Calculated properties

O9Pb3TiZr2 (space group Pm, No. 6) (under biaxial strain of +1.6% in the (010) plane) was studied in hybrid DFT (HSE06), where its calculated smallest direct gap equals 4.186 eV.

Ba2HfO6Zr (space group P4/mmm, No. 123) was studied in hybrid DFT (HSE06), where its calculated smallest direct gap equals 5.014 eV.

Within PBE0, AlVO4 (space group P-421m) (at 12 GPa) is found to have a calculated smallest direct gap of 2.994 eV.

GaAlO3 (space group Cm) (+1.5% biaxial strain in the (100) plane) was studied in DFT (PBE), where its calculated smallest direct gap equals 3.238 eV. Measurements on GaAlO3 (alloy, R-3c) find a band gap of 6.45 eV (film, XPS energy-loss onset).

Within vdW-DF-C09, cubic O3W (uniaxial [110] strain of -1%) is found to have a calculated smallest direct gap of 1.512 eV. In the lab, unstrained O3W (P21/c) shows a smallest direct gap of 3.5 eV (direct optical gap, photoelectrochemical).

Within DFT (PBEsol), cristobalite-like GeSe2 (space group I-42d, No. 122) (uniaxial [100] strain of -2.4%) is found to have a calculated smallest direct gap of 1.543 eV. In the lab, unstrained GeSe2 (P21/c) shows a band gap of 2.5 eV (crystalline).

Within HSE06@PBE, β-tridymite O2Si (under biaxial strain of +1.6% in the (10-10) plane) is found to have a calculated smallest direct gap of 7.082 eV. Experiment gives unstrained O2Si (P42/mnm) an optical gap of 8.75 eV (single crystal, 290 K, optical absorption threshold).

Within DFT (PBEsol), Hf3O8Ti (space group P-4m2, No. 115) (cell parameters taken from Hf3ZrO8) is found to have a calculated smallest direct gap of 2.274 eV.